DFT results

At the Stillinger-Weber (force field) level, Zn$_5$CdSSe$_5$ (space group Cm, No. 8) shows an atomic volume of 23 Å^3/atom.
According to DFT-PBEsol, Mg$_3$Te$_2$Se (space group Immm, No. 71) has an atomic volume of 24 Å^3/atom.
Measurements on TaGe2 (P6222) find a volume of 15.79 Å³/atom (diffraction). According to vdW-DF2, TaGe2 (space group Fddd) has an atomic volume of 18 Å^3/atom.
At the hybrid DFT (HSE06) level, Al$_2$In$_2$PSb$_3$ (space group R3m, No. 160) (biaxial ε$_∥$ = -2%, (0001) plane) shows an atomic volume of 29 Å^3/atom.
At the PET-OMat-S (machine-learned potential) level, MnCoNi4 (space group Pmm2) (at 5 GPa) shows an atomic volume of 11 Å^3/atom.
At the DFT-PBEsol level, TaCa$_3$N$_3$ (space group Cmcm, No. 63) shows an atomic volume of 17 Å^3/atom.
According to DFT (r2SCAN), SnGe$_3$RuP$_4$ (space group P1, No. 1) has an atomic volume of 19 Å^3/atom.
At the DFT (r2SCAN) level, HgCd$_3$STe$_3$ (space group Pm, No. 6) (at 6 GPa) shows an atomic volume of 29 Å^3/atom.
Experiment gives CaS (Fm-3m) a volume of 23.03 Å³/atom (diffraction). According to DFT (r2SCAN), calcium sulphide (CaS) (space group R3m, No. 160) has an atomic volume of 23 Å^3/atom.
According to revTPSS, AgTa$_3$ (space group Cmmm, No. 65) has an atomic volume of 17 Å^3/atom.
Measurements on unstrained CaGeO3 (Pnma) find a volume of 10.32 Å³/atom (diffraction). At the r²SCAN+D3(BJ) level, orthorhombic calcium metagermanate perovskite (uniaxially strained by +1% along [001]) shows an atomic volume of 10 Å^3/atom.
According to rigid-ion Morse (force field), Mg6ZnO7 (space group R-3m) has an atomic volume of 9 Å^3/atom.
According to HISS, Ge$_5$S$_4$Te (space group R$\bar{3}$m, No. 166) has an atomic volume of 21 Å^3/atom.
At the hybrid DFT (HSE06) level, Pd$_5$Mg (space group Cmmm, No. 65) (at 1.5 GPa) shows an atomic volume of 15 Å^3/atom.
According to MACE-MPA-0 (machine-learned potential), AlGaB$_2$N$_4$ (space group R3m, No. 160) (at 5 GPa) has an atomic volume of 8 Å^3/atom.
At the MS-B86bl level, RbGeSbBr$_6$ (space group P312, No. 149) shows an atomic volume of 42 Å^3/atom.